YAu₄Hg₂ in I4/mmm by r2SCAN → volumetric mass density 14.79 g cm⁻³, mean nearest-neighbour (NN) spacing 2.839 Å, lattice parameter a 7.208 Å, lattice constant c 5.523 Å, average nearest-neighbor distance at the 10-coordinate Hg site 2.914 Å
MnFe2SiGe in Pmm2 by r2SCAN → volumetric mass density 6.665 g cm⁻³, mean nearest-neighbour (NN) spacing 2.406 Å, lattice parameter a 3.977 Å, unit-cell edge length b 10.21 Å, lattice constant c 6.559 Å
Hf₂VC₂N in Imm2 by r2SCAN → volumetric mass density 11.03 g cm⁻³, mean nearest-neighbour (NN) spacing 2.189 Å, lattice parameter a 3.180 Å, unit-cell edge length b 4.439 Å, lattice constant c 9.508 Å, average nearest-neighbor distance at the 6-coordinate V site 2.216 Å
Y4Pd3Pt in P4/mmm by PBEsol → volumetric mass density 8.746 g cm⁻³, mean nearest-neighbour (NN) spacing 2.990 Å, lattice parameter a 4.876 Å, lattice constant c 6.946 Å, average nearest-neighbor distance at the 8-coordinate Pd site 2.996 Å
RuCu₅Al in R3m by r2SCAN → volumetric mass density 8.572 g cm⁻³, mean nearest-neighbour (NN) spacing 2.548 Å, lattice parameter a 2.621 Å, lattice constant c 43.55 Å, average nearest-neighbor distance at the 12-coordinate Ru site 2.628 Å
CsCl-type CuTi by PBEsol → volumetric mass density 6.576 g cm⁻³, mean nearest-neighbour (NN) spacing 2.634 Å, lattice parameter a 3.041 Å, average nearest-neighbor distance at the 8-coordinate Ti site 2.634 Å [experiment: CuTi (amorphous): density = 6.25 g/cm³]
NaAg₃HfS₄ in P-42m by HSE06 → volumetric mass density 4.700 g cm⁻³, mean nearest-neighbour (NN) spacing 2.531 Å
scandium trifluoride in P6₃/mmc by HSE06 → volumetric mass density 4.248 g cm⁻³, mean nearest-neighbour (NN) spacing 2.095 Å, lattice parameter a 3.772 Å, lattice constant c 6.468 Å, average nearest-neighbor distance at the 11-coordinate Sc site 2.317 Å [experiment: ScF3 (Pm-3m): density = 2.5 g/cm³]
L10 VRh by PBEsol → volumetric mass density 9.691 g cm⁻³, mean nearest-neighbour (NN) spacing 2.630 Å, lattice parameter a 2.698 Å, lattice constant c 3.621 Å, average nearest-neighbor distance at the 12-coordinate Rh site 2.653 Å [experiment: a = 2.749, c = 3.595 Å (diffraction)]
Cd2La3YO8 in Amm2 by PBEsol → volumetric mass density 6.644 g cm⁻³, mean nearest-neighbour (NN) spacing 2.110 Å, lattice parameter a 5.891 Å, unit-cell edge length b 5.891 Å, lattice constant c 12.37 Å, average nearest-neighbor distance at the 6-coordinate Cd site 2.208 Å
Li₂HgSiSTe₃ in Cm by PBEsol → volumetric mass density 5.054 g cm⁻³, mean nearest-neighbour (NN) spacing 2.421 Å, lattice parameter a 8.375 Å, unit-cell edge length b 8.608 Å, lattice constant c 7.221 Å, β (conventional cell) 123.9 deg
Bi3AsS3Te3 in Pm by r2SCAN+rVV10 → volumetric mass density 6.725 g cm⁻³, mean nearest-neighbour (NN) spacing 2.825 Å, lattice parameter a 7.133 Å, unit-cell edge length b 4.092 Å, lattice constant c 10.31 Å, β (conventional cell) 104.2 deg
tellurium dioxide in Aea2 by r2SCAN+D3(BJ) → volumetric mass density 6.285 g cm⁻³, lattice parameter a 6.024 Å [experiment: TeO2 (paratellurite, P41212): density = 5.99 g/cm³ (298 K)]
BaCuSeF in P4/nmm by PBEsol → volumetric mass density 6.319 g cm⁻³, mean nearest-neighbour (NN) spacing 2.552 Å, lattice parameter a 4.168 Å, lattice constant c 9.039 Å, average nearest-neighbor distance at the 4-coordinate Se site 2.501 Å [experiment: a = 4.239, c = 9.122 Å]
chalcopyrite cadmium germanium arsenide by r2SCAN → volumetric mass density 5.492 g cm⁻³, mean nearest-neighbour (NN) spacing 2.498 Å, lattice parameter a 5.985 Å, lattice constant c 11.31 Å, average nearest-neighbor distance at the 4-coordinate As site 2.548 Å [experiment: density = 5.6 g/cm³ (crystalline state), a = 5.943, c = 11.217 Å (chalcopyrite, 298 K)]
Sr₃TiPbO₇ in I4mm by HSE06 → volumetric mass density 6.130 g cm⁻³, mean nearest-neighbour (NN) spacing 2.136 Å, lattice parameter a 4.074 Å, lattice constant c 20.56 Å, average nearest-neighbor distance at the 6-coordinate Pb site 2.079 Å